First-principles data

Crystal & Space group & System & experiment & Functional & Remark & Result \\
\hline
TiSnS2Se2 & - & sheet & - & DFT-PBE & - & density of electronic states g(E) within roughly 0.4 eV on either side of the Fermi level 0.252 states/eV per atom \\
SrPd2As2 & P2/m & Pt substituting for Pd, 1 in 12 & - & optB88-vdW & - & density of electronic states g(E) within roughly 0.4 eV on either side of the Fermi level 0.390 states/eV per atom \\
ZrTiSn$_{3}$Se$_{10}$ & Cm & - & - & r2SCAN+D3(BJ) & - & density of electronic states g(E) within roughly 0.4 eV on either side of the Fermi level 0.171 states/eV per atom; mixing enthalpy with respect to C2/m Zr$_{2}$Sn$_{3}$Se$_{10}$ and C2/m Ti$_{2}$Sn$_{3}$Se$_{10}$ 1.327 meV per atom \\
NbTi$_{3}$O$_{8}$ & Pmm2 & neutral oxygen-site vacancy (site 5 of 6), 24-atom cell & - & DFT-r2SCAN & - & density of electronic states g(E) within roughly 0.4 eV on either side of the Fermi level 0.424 states/eV per atom \\
Si2CGe & R3m & neutral O interstitial, 28-atom cell & - & TPSS & - & density of electronic states g(E) within roughly 0.4 eV on either side of the Fermi level 0.104 states/eV per atom \\
rock-salt ZrN & Fm-3m & neutral interstitial hydrogen, 32-atom cell & - & DFT-PBE & - & density of electronic states g(E) within roughly 0.4 eV on either side of the Fermi level 0.298 states/eV per atom \\
ZrTiS$_{3}$Se & P3m1 & bismuth dopant on a selenium site, 1 in 4 & - & rev-vdW-DF2 & - & density of electronic states g(E) within roughly 0.4 eV on either side of the Fermi level 0.427 states/eV per atom \\
TaTiV2Si8 & C222 & - & - & DFT-r2SCAN & - & density of electronic states g(E) within roughly 0.4 eV on either side of the Fermi level 0.356 states/eV per atom; mixing enthalpy with respect to F222 TiVSi$_{4}$ and F222 TaVSi$_{4}$ 0.515 meV per atom \\
antiperovskite Co$_{4}$N & - & - & Co4N (Pm-3m): ordered moment = 1.43 μB (film, for Co, 300 K, XMCD) & DFT-PBE & - & density of electronic states g(E) within roughly 0.4 eV on either side of the Fermi level 1.221 states/eV per atom; spin polarization near the Fermi level -72.58 %; max. atomic spin moment m$_{s}$ 1.929 μ_B \\
PdCoO$_{2}$ delafossite & - & nitrogen dopant on an oxygen site, 1 in 14 & - & DFT-PBE & doubtful & density of electronic states g(E) within roughly 0.4 eV on either side of the Fermi level 0.430 states/eV per atom \\
VCo2Sn & Fm-3m & - & - & WC & doubtful & density of electronic states g(E) within roughly 0.4 eV on either side of the Fermi level 0.907 states/eV per atom; spin polarization near the Fermi level 48.10 % \\
Ba$_{2}$TiRuO$_{6}$ & P4/mmm & niobium dopant on a titanium site, 1 in 4 & - & DFT-PBE & - & density of electronic states g(E) within roughly 0.4 eV on either side of the Fermi level 0.323 states/eV per atom; spin polarization near the Fermi level -1.77 %; max. atomic spin moment m$_{s}$ 0.589 μ_B \\
TaMo$_{3}$S$_{6}$Se$_{2}$ & Pm & neutral sulfur-site vacancy (site 5 of 6), 24-atom cell & - & r2SCAN+D3(BJ)-ATM+SOC & - & density of electronic states g(E) within roughly 0.4 eV on either side of the Fermi level 0.310 states/eV per atom \\
Sn$_{3}$Ge$_{8}$C & Pm & neutral tin-site vacancy (next to 2 Ge and 2 Sn), 24-atom cell & - & DFT (LDA) & - & density of electronic states g(E) within roughly 0.4 eV on either side of the Fermi level 0.256 states/eV per atom \\
Hf$_{2}$Zr$_{2}$C$_{3}$ & R3m & neutral carbon-site vacancy (site 3 of 3), 28-atom cell & - & DFT-PBEsol & - & density of electronic states g(E) within roughly 0.4 eV on either side of the Fermi level 0.436 states/eV per atom \\
FeB-type TiSi & - & neutral silicon-site vacancy, 32-atom cell & - & DFT-r2SCAN & - & density of electronic states g(E) within roughly 0.4 eV on either side of the Fermi level 0.523 states/eV per atom \\
TcNi & P4/mmm & - & - & DFT-PBE & - & density of electronic states g(E) within roughly 0.4 eV on either side of the Fermi level 1.167 states/eV per atom; polarization-averaged intraband plasma energy 7.361 eV; bare in-plane plasma frequency ω$_{p}$,ab 7.677 eV; ħω_p,c 6.684 eV; product of resistivity and electron mean free path, averaged over directions 4.524 10⁻¹⁶ Ω m²; in-plane ρλ product 4.411 10⁻¹⁶ Ω m² \\
Ti$_{2}$WSi$_{3}$Ge$_{3}$ & C2 & - & - & LAK & - & density of electronic states g(E) within roughly 0.4 eV on either side of the Fermi level 0.286 states/eV per atom \\
HfWN$_{2}$ & P-6 & - & - & DFT-PBEsol & - & density of electronic states g(E) within roughly 0.4 eV on either side of the Fermi level 0.161 states/eV per atom \\
Mg$_{14}$AgSb & P-6m2 & neutral antisite antimony on the magnesium sublattice (next to 2 Ag and 10 Mg), 32-atom cell & - & DFT (LDA) & - & density of electronic states g(E) within roughly 0.4 eV on either side of the Fermi level 0.358 states/eV per atom \\
B20 RhGe & - & tin dopant on a germanium site, 1 in 16 & - & rev-vdW-DF2 & - & density of electronic states g(E) within roughly 0.4 eV on either side of the Fermi level 0.318 states/eV per atom \\
NbWSe$_{4}$ & P-6m2 & neutral selenium-site vacancy (next to 3 W), 24-atom cell & - & optB88-vdW & doubtful & density of electronic states g(E) within roughly 0.4 eV on either side of the Fermi level 0.487 states/eV per atom \\
fcc La & Fm-3m & - & - & r2SCAN+SOC & - & density of electronic states g(E) within roughly 0.4 eV on either side of the Fermi level 1.608 states/eV per atom \\
CsRbAg$_{2}$F$_{6}$ & I422 & - & - & DFT-PBEsol & - & density of electronic states g(E) within roughly 0.4 eV on either side of the Fermi level 0.251 states/eV per atom; mixing enthalpy with respect to I4/mcm CsAgF$_{3}$ and I4/mcm RbAgF$_{3}$ 1.704 meV per atom \\